Simulation summary

Task: estimate the r²SCAN result for PbFCl-type BaFCl.
Answer: Hill-averaged shear modulus G_H 20.86 GPa, modulus of elasticity (Hill average) 54.48 GPa, second-order elastic constant C11 77.04 GPa, second-order elastic constant C12 25.99 GPa, second-order elastic constant C13 37.21 GPa and second-order elastic constant C33 65.37 GPa
As measured, BaFCl (P4/nmm) has a C11 of 71.9 GPa (sound velocities), a C12 of 28.2 GPa (sound velocities), a C13 of 31.9 GPa (sound velocities) and a C33 of 65.6 GPa (sound velocities).

Q: What does HSE06 give for a sheet of WMoS2Se2 (remark: doubtful)?
A: The E_vac − E_VBM is 6.35 eV.

Task: estimate the revTPSS result for Ga substituting for Si in PdSi in P213 (1 in 16).
Answer: density of electronic states g(E) within roughly 0.4 eV on either side of the Fermi level 0.369 states/eV per atom

Q: What does LDA give for VZrH4 in R-3m, no. 166?
A: The density of electronic states g(E) within roughly 0.4 eV on either side of the Fermi level is 0.524 states/eV per atom.

Task: estimate the PBEsol result for the (0 1 0) surface of TaLiO3 in Cmcm, no. 63 (film thickness 7.5 Å).
Answer: surface energy γ 3.13 J/m²

Task: estimate the RPBE+D3 result for the (11-20) surface of KSr2AsI2 in P-6m2 (9.0 Å film) (remark: doubtful: it includes the strain energy of another functional's geometry).
Answer: surface energy γ 0.48 J/m²

Task: estimate the vdW-DF-C09 result for the (11-20) surface of LaY in P-6m2 (7.1 Å film).
Answer: density of electronic states g(E) within roughly 0.2 eV on either side of the Fermi level 1.518 states/eV per atom

Task: estimate the r²SCAN result for As substituting for Se (6-fold site) in a sheet of Sb4SSe2Te3 (1 in 4).
Answer: cell parameter a 4.129 angstrom, lattice parameter b 7.160 angstrom, vertical height h between the lowest and highest atoms 7.024 angstrom, average distance from the impurity site to the 6 nearest atoms 2.933 angstrom and per-atom area change ΔA/A_0 -1.184 %

Task: estimate the LDA result for a neutral W vacancy in ordered W0.25Mo0.75N in P-6m2, no. 187 (32-atom supercell, elemental reference states) (remark: doubtful: it includes the strain energy of another functional's geometry).
Answer: formation energy 1.49 eV

Q: What does PET-OMat-S (machine-learned potential) give for a neutral Ge vacancy (3-fold site) in SnGe2SeTe2 in P3m1, no. 156 (24-atom supercell, elemental reference states)?
A: The formation energy is 0.35 eV.

Task: estimate the PBEsol result for the (001) surface of AgReO4 in I41/a (5.8 Å film) (remark: doubtful: it includes the strain energy of another functional's geometry).
Answer: surface energy γ 0.31 J/m²

Task: estimate the PBE result for the (11-20) surface of AlInBAs3 in P3m1, no. 156 (film thickness 5.9 Å).
Answer: nearest-neighbor distance averaged over all atoms 2.280 angstrom, distance between the top and bottom atomic planes of the slab 4.987 angstrom and min. internuclear distance 1.794 angstrom